{"compound": "K2ZnF4", "space_group": "I4/mmm", "measured": "volume = 15.42 Å³/atom (diffraction)", "method": "r2SCAN+rVV10", "cell volume per atom [A^3/atom]": 15.0}
{"compound": "Cu6Ga4S9", "space_group": "P1", "system": "no spin", "method": "r²SCAN", "cell volume per atom [A^3/atom]": 18.2}
{"compound": "Hf5Ge3Si", "space_group": "Pnma", "method": "r²SCAN", "cell volume per atom [A^3/atom]": 18.4}
{"compound": "Cs3Cu4Se4", "space_group": "No. 10", "method": "GGA-PBE", "cell volume per atom [A^3/atom]": 29.9}
{"compound": "SrLaRh2Si2", "space_group": "P4/nmm", "method": "r2SCAN+rVV10", "cell volume per atom [A^3/atom]": 22.9}
{"compound": "Dy2GeI2", "space_group": "No. 166", "method": "optB86b-vdW", "cell volume per atom [A^3/atom]": 31.9}
{"compound": "Na2IrB", "space_group": "P-3m1", "method": "r²SCAN", "cell volume per atom [A^3/atom]": 19.8}
{"compound": "NbICl", "space_group": "No. 216", "method": "r²SCAN", "cell volume per atom [A^3/atom]": 25.4}
{"compound": "SmLu2Pd2", "space_group": "No. 146", "method": "r²SCAN", "cell volume per atom [A^3/atom]": 23.7}
{"compound": "Ag3Sb", "space_group": "No. 59", "measured": "volume = 19.03 Å³/atom (diffraction)", "method": "r²SCAN", "cell volume per atom [A^3/atom]": 19.5}
{"compound": "trigonal K1.5Na0.5CrO4", "measured": "volume = 15.96 Å³/atom (diffraction)", "method": "r²SCAN", "cell volume per atom [A^3/atom]": 15.6}
{"compound": "KCd4P3", "space_group": "No. 166", "measured": "volume = 24.20 Å³/atom (200 K, diffraction)", "method": "r2SCAN+rVV10", "cell volume per atom [A^3/atom]": 24.1}